rock-salt tin(II) sulfide in Fm-3m | rSCAN | volume 24 Å³ per atom [expt.: volume = 24.39 Å³/atom (diffraction)]
ordered Sc0.5Al0.5N in I41/amd, under 9 GPa | GLLB-SC | calculated smallest direct gap 2.656 eV